Computed values

formula	space group	case	functional	remark	volume [Å3/atom]	measured
AgAl4	R-3m	-	LDA	-	15.9	-
Ge4SSeTe2	R3m	-	PET-OMat-S (machine-learned potential)	-	29.0	-
NaLi5H4At2	C222	-	r²SCAN	-	16.1	-
NbMo3	P4/mmm	-	PBEsol	-	15.8	-
Ca2AgCuAs2	P-6m2	-	r2SCAN0	-	21.2	-
tetragonal Pt2Si	-	+1% uniaxial strain along [001]	PBEsol	-	15.4	unstrained Pt2Si (I4/mmm): volume 15.49 Å³/atom (diffraction)
Tl2SiSe3	P-1	-	r²SCAN	-	30.0	-
Zn2SiGePAs3	P1	-	PBEsol	-	21.1	-
Bi4Al3GaO12	P-1	-	SevenNet-0 (machine-learned potential)	-	11.3	-
LaAg3Ga	I4mm	-	r2SCAN+SOC	-	21.7	-
B2 MnPd	Pm-3m	+2.4% biaxial strain in the (001) plane	TM	not the ground state	14.7	unstrained MnPd (Pm-3m): volume 15.63 Å³/atom (diffraction)
GeSc2STe3	R3m	-	r2SCAN+rVV10	-	26.2	-